Within r2SCAN+U, FeVO₃(OH) (Cc, monoclinic) is found to have a V/N of 9.0 A^3/atom.
Within DFT-PBE, CsTbS₂ (R3̄m, rhombohedral) is found to have a V/N of 29.7 A^3/atom.
BaZnS2 (C2/c) was studied in DFT-r2SCAN, where its V/N equals 25.1 A^3/atom.
LiGeP (P6₃mc, hexagonal) was studied in r2SCAN+rVV10, where its V/N equals 18.6 A^3/atom.
Li2BC3 (Fmmm) was studied in DFT-PBE, where its V/N equals 7.2 A^3/atom.
Within DFT-r2SCAN, Hf₅Zr₄C (P6₃/mmc, hexagonal) is found to have a V/N of 21.1 A^3/atom.
LiCrO2 (Cmc21) was studied in r2SCAN+U, where its V/N equals 8.8 A^3/atom. As measured, LiCrO2 (R-3m) has a volume of 8.76 Å³/atom (diffraction).
CsTl₂NbSe₄ (I4̄2m, tetragonal) was studied in r2SCAN+rVV10, where its V/N equals 33.2 A^3/atom.
BeFeF₅ (C2/c, monoclinic) was studied in r2SCAN+U, where its V/N equals 12.0 A^3/atom.
Within DFT-PBE, BaEuGd2O5 (Cmcm) is found to have a V/N of 16.8 A^3/atom.
TiO2 (I4/mmm) was studied in DFT-r2SCAN, where its V/N equals 11.8 A^3/atom. Measurements on TiO2 (P42/mnm) find a volume of 10.38 Å³/atom (diffraction).
Within r2SCAN+rVV10, ZnMn4S5 (I-4m2) is found to have a V/N of 20.6 A^3/atom.
Within r2SCAN+rVV10, BiSnI₂ (R3̄m, rhombohedral) is found to have a V/N of 39.6 A^3/atom.
TlCl3 (C2/c) was studied in DFT-r2SCAN, where its V/N equals 33.2 A^3/atom.
FeCoAl (P3̄m1, trigonal) was studied in DFT-r2SCAN, where its V/N equals 11.8 A^3/atom.
Within r2SCANh, BeAl2SeS3 (Pmn21) is found to have a V/N of 19.6 A^3/atom.
Within DFT-PBE, SbOF (Aem2) is found to have a V/N of 19.4 A^3/atom. Measurements on SbOF (Pnma) find a volume of 16.62 Å³/atom (diffraction).
Ti3O2F5 (Immm) was studied in DFT-r2SCAN, where its V/N equals 11.5 A^3/atom.
BiB₂O₃F₃ (P1, triclinic) was studied in DFT-r2SCAN, where its V/N equals 11.6 A^3/atom.
Cs₃Ag₃BiAs (R3m, rhombohedral) was studied in r2SCAN+rVV10, where its V/N equals 35.0 A^3/atom.
CsTl₄F₅ (P1̄, triclinic) was studied in DFT-r2SCAN, where its V/N equals 24.9 A^3/atom.
Mg₃Mn₂VO₆ (C2, monoclinic) was studied in r2SCAN+U, where its V/N equals 10.0 A^3/atom.
LuZrNS (R3m) was studied in DFT-PBE, where its V/N equals 15.6 A^3/atom.
Within DFT-HSE06, LiMg₄GaO₆ (C2/m, monoclinic) is found to have a V/N of 9.1 A^3/atom.